We ran PBEsol on CdTe2 [No. 58] and found that its shear modulus is 9 GPa and its modulus of elasticity in tension is 24 GPa.
When HfY14CaON15 [No. 123] is calculated with r2SCAN+D4, the shear modulus is 129 GPa and the modulus of elasticity in tension is 309 GPa.
When NbRuAu [Pmma] is calculated with r2SCAN, the shear modulus is 51 GPa and the modulus of elasticity in tension is 140 GPa.
We ran r2SCAN on TiTa2O6 [P42/mnm] and found that its shear modulus is 93 GPa and its modulus of elasticity in tension is 244 GPa.
When Co6Fe4MnSi [No. 12] is calculated with r2SCAN, the shear modulus is 122 GPa and the modulus of elasticity in tension is 307 GPa.
When GaAs (F-43m) is measured, the shear modulus is 46.6 GPa and the Young's modulus is 116 GPa. When GaAs [No. 136] is calculated with r2SCAN, the shear modulus is 30 GPa and the modulus of elasticity in tension is 78 GPa.
We ran r2SCAN on TiSi2O6 [P43212] and found that its shear modulus is 24 GPa and its modulus of elasticity in tension is 33 GPa.
We ran r2SCAN+U+rVV10 on VF4 [No. 15] and found that its shear modulus is 13 GPa and its modulus of elasticity in tension is 34 GPa.
We ran r2SCAN on NaBC7 [Pm] and found that its shear modulus is 81 GPa and its modulus of elasticity in tension is 195 GPa.
We ran r2SCAN+U on NiBaO3 [No. 166] and found that its shear modulus is 40 GPa and its modulus of elasticity in tension is 107 GPa.
When Ga3CoO6 [No. 11] is calculated with r2SCAN+U, the shear modulus is 87 GPa and the modulus of elasticity in tension is 225 GPa.
When Al5Y8Sr8Ba8Si3O37N3 [No. 1] is calculated with r2SCAN, the shear modulus is 66 GPa and the modulus of elasticity in tension is 164 GPa.
When BeGeB2N4 [No. 82] is calculated with r2SCAN, the shear modulus is 241 GPa and the modulus of elasticity in tension is 567 GPa.
When Al10Pd39IrLa6Ca4 [No. 47] is calculated with r2SCAN, the shear modulus is 49 GPa and the modulus of elasticity in tension is 129 GPa.
When Ti2Na2O5 [No. 46] is calculated with r2SCAN, the shear modulus is 43 GPa and the modulus of elasticity in tension is 111 GPa.
When In11GdGe6Te35Se [No. 1] is calculated with r2SCAN+rVV10, the shear modulus is 7 GPa and the modulus of elasticity in tension is 19 GPa.